DFT results

* clinopyroxene CaZnGe2O6 (C2/c): r2SCAN volume 11.9 Å³/atom; vs measured: volume = 12.01 Å³/atom (298 K, diffraction)
* Bi₂Te₂Se₀.₁₃₃S₀.₈₆₇ (R-3m, #166), configurationally random alloy: r2SCAN+rVV10 volume 32.0 Å³/atom
* ZnMo₂O₄ (zinc molybdenum oxide) (Fd-3m, #227): r2SCAN+U volume 12.0 Å³/atom
* SrSi₂O₅ (Cmce, #64): r2SCAN volume 10.2 Å³/atom
* CuIr2O6 (P42/mnm): r2SCAN volume 10.3 Å³/atom
* CuMnO₃F (Imma, #74): r2SCAN volume 9.5 Å³/atom
* Ti₂In₀.₅Ga₀.₅N (P6₃/mmc, #194), configurationally random alloy: r2SCAN volume 13.6 Å³/atom
* GaSe₁₋ₓSₓ (x = 0.625) (P6₃/mmc, #194), configurationally random alloy: r2SCAN+rVV10 volume 22.8 Å³/atom
* La2O2Se (P-3m1): r2SCAN volume 20.8 Å³/atom; vs measured: volume = 20.44 Å³/atom (diffraction)
* Ni₁.₅Co₁.₅V₂O₈ (Cmce, #64), configurationally random alloy: r2SCAN+U volume 10.9 Å³/atom
* CePdAs (cerium palladium arsenide) (P6₃/mmc, #194): r2SCAN volume 21.8 Å³/atom
* Cu2CdSnTe3.6Se0.4 (I-42m), random alloy: r2SCAN+rVV10 volume 29.1 Å³/atom